DFT results

We ran HSE06 on MgNa2IBr3 (space group No. 71) (under 1.5 GPa) and found that its calculated minimum direct band gap is 4.684 eV and its median optical transition energy is 9.021 eV.
We ran r2SCAN on Ca6STeSe4 (space group No. 12) and found that its E_f is -2.25 eV atom⁻¹.
When Zn3Al2S5Se (space group R3) (+3% biaxial strain in the (0001) plane) is calculated with HSE06, the a-axis length is 6.874 Å, the unit-cell edge length c is 18.11 Å, the crystal density is 3.290 g/cm3, the mean nearest-neighbour distance is 2.310 Å, the shortest Se nearest-neighbour distance is 2.406 Å and the longest Se bond length in the first coordination shell is 2.406 Å.
We ran PET-OMat-S (machine-learned potential) on Zn4PbTe5 (space group No. 166) and found that its volume per atom is 26.2 Å³ per atom.
When PtNiPd2Ge2 (space group No. 115) is calculated with MACE-MPA-0 (machine-learned potential) (remark: without LO-TO splitting), the highest-frequency Γ mode without LO–TO splitting is 253 cm⁻¹.
We ran r2SCAN on Ru3FeSc2C2P2 (space group No. 8) (+1.6% biaxial strain in (100), no Poisson relaxation) and found that its mean nearest-neighbour distance is 2.053 Å, its shortest Sc nearest-neighbour distance is 2.496 Å and its longest Sc bond length in the first coordination shell is 2.586 Å.
As measured, C20H16Br2 (P-1) has a volume of 10.60 Å³/atom (133 K, diffraction). We ran rVV10 on C20H16Br2 (space group No. 2) and found that its volume per atom is 10.2 Å³ per atom.
We ran TASK on half-Heusler TiPtGe (space group F-43m) (+2.4% biaxial strain in the (110) plane, other dimensions held) and found that its direction-averaged hole mass mh (harmonic mean) is 0.561 m_e.